{"compound": "rhodium monotelluride", "space_group": "F-43m, cubic", "method": "DFT-PBE", "volume [Å³ per atom]": 26.4, "experiment": "RhTe (P63/mmc): volume 19.51 Å³/atom (diffraction)"}
{"compound": "zinc silicon nitride", "space_group": "P3m1, trigonal", "method": "PET-OMAD-S+D3(BJ) (machine-learned potential)", "volume [Å³ per atom]": 10.3}
{"compound": "CsAuAgCl3", "space_group": "Ama2, orthorhombic", "system": "biaxial ε∥ = +2.4%, (001) plane", "method": "MACE-MPA-0 (machine-learned potential)", "volume [Å³ per atom]": 37.0}
{"compound": "hafnium dioxide", "space_group": "Pca2_1, orthorhombic", "method": "DFT-PBE", "volume [Å³ per atom]": 11.4, "experiment": "HfO2 (P21/c): volume 11.53 Å³/atom (diffraction)"}
{"compound": "CuAu-ordered Ga2PAs", "method": "GFN1-xTB (tight binding)", "volume [Å³ per atom]": 23.2}
{"compound": "rock-salt TiC", "space_group": "Fm-3m", "system": "at 9 GPa", "method": "DFT-PBE", "volume [Å³ per atom]": 9.9, "experiment": "TiC (Fm-3m) at ambient pressure: volume 10.13 Å³/atom (diffraction)"}
{"compound": "CaNd3Mn4O12", "space_group": "Pm", "method": "PBE+U", "volume [Å³ per atom]": 11.9}
{"compound": "KScMg2F8", "space_group": "Cm, monoclinic", "method": "PET-MAD-S 1.6 (machine-learned potential)", "volume [Å³ per atom]": 12.7}